Calculations on C<sub>5</sub>H<sub>15</sub>NO<sub>7</sub>P<sub>2</sub> (P-1, no. 2) with r²SCAN+rVV10 yield a shear modulus of 9.7 GPa, a Young's modulus of 25.3 GPa, a Poisson ratio of 0.30, a density of 1.72 g/cm³, a hydrostatic bulk modulus of 20.8 GPa and a universal anisotropy index of 1.0. Calculations on Y5MgIn3 (P63/mcm) with r²SCAN yield a shear modulus of 37.8 GPa, a Young's modulus of 92.8 GPa, a Poisson ratio of 0.23, a density of 5.44 g/cm³, a hydrostatic bulk modulus of 56.6 GPa and a universal anisotropy index of 0.08. With r²SCAN, we obtain for YB<sub>6</sub> (yttrium hexaboride) (Pm-3m, no. 221) a shear modulus of 86.3 GPa, a Young's modulus of 223 GPa, a Poisson ratio of 0.29, a density of 3.73 g/cm³, a hydrostatic bulk modulus of 180 GPa and a universal anisotropy index of 4.7. In the lab, it shows a Young's modulus of 383 GPa, a density of 3.72 g/cm³ (288 K) and a bulk modulus of 165.9 GPa (cubic CaB6-type, 300 K, synchrotron X-ray diffraction in diamond anvil cell). With r²SCAN+rVV10, we obtain for rock-salt europium sulfide (Fm-3m, no. 225) a shear modulus of 42.7 GPa, a Young's modulus of 103 GPa, a Poisson ratio of 0.20, a density of 6.15 g/cm³, a hydrostatic bulk modulus of 57.3 GPa and a universal anisotropy index of 0.98. Experiment gives it a density of 5.7 g/cm³ (cubic) and a bulk modulus of 60 GPa. Calculations on Ba2Ga3Sn (Fmmm) with r²SCAN yield a shear modulus of 33.9 GPa, a Young's modulus of 80.0 GPa, a Poisson ratio of 0.18, a density of 5.48 g/cm³, a hydrostatic bulk modulus of 41.2 GPa and a universal anisotropy index of 0.21. With r²SCAN, we obtain for Zr<sub>3</sub>SiC (Cmcm, no. 63) a shear modulus of 97.2 GPa, a Young's modulus of 241 GPa, a Poisson ratio of 0.24, a density of 6.04 g/cm³, a hydrostatic bulk modulus of 155 GPa and a universal anisotropy index of 0.44. With r²SCAN+rVV10, we obtain for C<sub>5</sub>H<sub>13</sub>KN<sub>2</sub>O<sub>9</sub>P<sub>2</sub> (P-1, no. 2) a shear modulus of 9.9 GPa, a Young's modulus of 26.4 GPa, a Poisson ratio of 0.34, a density of 1.92 g/cm³, a hydrostatic bulk modulus of 25.7 GPa and a universal anisotropy index of 5.2. Calculations on ScV<sub>2</sub>B<sub>6</sub> (P6/mmm, no. 191) with r²SCAN yield a shear modulus of 229 GPa, a Young's modulus of 510 GPa, a Poisson ratio of 0.11, a density of 4.60 g/cm³, a hydrostatic bulk modulus of 210 GPa and a universal anisotropy index of 0.48. Calculations on SrLa2Ga4 (Immm) with r²SCAN yield a shear modulus of 30.0 GPa, a Young's modulus of 75.1 GPa, a Poisson ratio of 0.25, a density of 5.66 g/cm³, a hydrostatic bulk modulus of 50.1 GPa and a universal anisotropy index of 0.25. With r²SCAN, we obtain for La3Ir4P4 (Immm) a shear modulus of 78.7 GPa, a Young's modulus of 201 GPa, a Poisson ratio of 0.28, a density of 10.6 g/cm³, a hydrostatic bulk modulus of 150 GPa and a universal anisotropy index of 0.08. With r²SCAN, we obtain for NaFeAs (sodium iron arsenide) (P4/nmm, no. 129) a shear modulus of 31.1 GPa, a Young's modulus of 76.5 GPa, a Poisson ratio of 0.23, a density of 4.51 g/cm³, a hydrostatic bulk modulus of 46.8 GPa and a universal anisotropy index of 0.29. Measurements on it find a bulk modulus of 52.3 GPa (powder, synchrotron X-ray diffraction below 2.1 GPa). With r²SCAN+U, we obtain for ZrV<sub>3</sub>O<sub>9</sub> (Cc, no. 9) a shear modulus of 24.1 GPa, a Young's modulus of 58.8 GPa, a Poisson ratio of 0.22, a density of 2.92 g/cm³, a hydrostatic bulk modulus of 33.7 GPa and a universal anisotropy index of 0.77. With r²SCAN, we obtain for Ba<sub>2</sub>PtSi<sub>3</sub> (Fmmm, no. 69) a shear modulus of 39.8 GPa, a Young's modulus of 99.6 GPa, a Poisson ratio of 0.25, a density of 6.00 g/cm³, a hydrostatic bulk modulus of 65.0 GPa and a universal anisotropy index of 0.35. Calculations on Nd3Cu4Ge4 (Immm) with r²SCAN yield a shear modulus of 59.8 GPa, a Young's modulus of 149 GPa, a Poisson ratio of 0.25, a density of 7.86 g/cm³, a hydrostatic bulk modulus of 97.6 GPa and a universal anisotropy index of 0.43. With r²SCAN, we obtain for FeGe<sub>2</sub> (iron digermanide) (Fm-3m, no. 225) a shear modulus of 26.1 GPa, a Young's modulus of 70.9 GPa, a Poisson ratio of 0.36, a density of 6.92 g/cm³, a hydrostatic bulk modulus of 82.2 GPa and a universal anisotropy index of 0.95. Experimentally, FeGe2 (tetragonal, I4/mcm) has a density of 7.7 g/cm³. With r²SCAN, we obtain for Ba<sub>3</sub>Zn<sub>4</sub>Al<sub>4</sub> (I-43m, no. 217) a shear modulus of 27.6 GPa, a Young's modulus of 68.2 GPa, a Poisson ratio of 0.23, a density of 4.68 g/cm³, a hydrostatic bulk modulus of 42.6 GPa and a universal anisotropy index of 0.56. With r²SCAN+U, we obtain for Ba<sub>4</sub>FeRuO<sub>8</sub> (Cmmm, no. 65) a shear modulus of 51.5 GPa, a Young's modulus of 133 GPa, a Poisson ratio of 0.29, a density of 6.40 g/cm³, a hydrostatic bulk modulus of 108 GPa and a universal anisotropy index of 0.20. With r²SCAN, we obtain for Er<sub>2</sub>AlSi<sub>2</sub> (Immm, no. 71) a shear modulus of 66.0 GPa, a Young's modulus of 162 GPa, a Poisson ratio of 0.22, a density of 7.06 g/cm³, a hydrostatic bulk modulus of 96.8 GPa and a universal anisotropy index of 0.29. Calculations on Ca2MnWO6 (R3) with r²SCAN+U yield a shear modulus of 56.1 GPa, a Young's modulus of 146 GPa, a Poisson ratio of 0.30, a density of 5.58 g/cm³, a hydrostatic bulk modulus of 117 GPa and a universal anisotropy index of 0.40. Calculations on Mn<sub>2</sub>Ga<sub>2</sub>Se<sub>5</sub> (P-3m1, no. 164) with r²SCAN+rVV10 yield a shear modulus of 21.7 GPa, a Young's modulus of 55.4 GPa, a Poisson ratio of 0.28, a density of 5.20 g/cm³, a hydrostatic bulk modulus of 39.4 GPa and a universal anisotropy index of 0.90. Calculations on Cr<sub>3</sub>GaC<sub>2</sub> (P6<sub>3</sub>/mmc, no. 194) with r²SCAN yield a shear modulus of 65.8 GPa, a Young's modulus of 172 GPa, a Poisson ratio of 0.31, a density of 6.35 g/cm³, a hydrostatic bulk modulus of 149 GPa and a universal anisotropy index of 1.4. With r²SCAN, we obtain for EuPtIn (Pnma, no. 62) a shear modulus of 27.6 GPa, a Young's modulus of 74.3 GPa, a Poisson ratio of 0.35, a density of 10.9 g/cm³, a hydrostatic bulk modulus of 79.8 GPa and a universal anisotropy index of 0.54. With r²SCAN, we obtain for ScFeRh<sub>2</sub> (Fm-3m, no. 225) a shear modulus of 74.9 GPa, a Young's modulus of 197 GPa, a Poisson ratio of 0.31, a density of 8.57 g/cm³, a hydrostatic bulk modulus of 175 GPa and a universal anisotropy index of 0.04. With r²SCAN, we obtain for LaScGa<sub>2</sub>Al<sub>2</sub> (P-3m1, no. 164) a shear modulus of 56.0 GPa, a Young's modulus of 136 GPa, a Poisson ratio of 0.21, a density of 5.06 g/cm³, a hydrostatic bulk modulus of 76.8 GPa and a universal anisotropy index of 0.60.